DFT results

crystal, symmetry, system, method, remark, calculated E_g^dir [eV], observed
InGaScP3, P63mc, on the lattice of InGaAlP3, HSE06, -, 1.927, -
GaInCu2S4, #82, cell parameters taken from Cu2InGaSe4, LDA, -, 1.733, -
SiO2, #4, -, HISS, -, 8.425, "SiO2 (P42/mnm): optical gap 8.75 eV (single crystal, 290 K, optical absorption threshold)"
In3CsBr4, #65, cell parameters taken from TlIn3Br4, HSE06, -, 2.157, -
PtBaCs2O4, #119, -, HSE03, doubtful, 0.445, -
IrTaSi, #216, ε_biax = -1.5% in the (001) plane, GW (G0W0@HSE06), -, 1.967, -
ZnCd4SeTe4, #119, ε_biax = -2.25% in the (001) plane, r2SCAN0, -, 2.347, -
InAg4Y3S8, #12, -, MGGAC, -, 1.897, -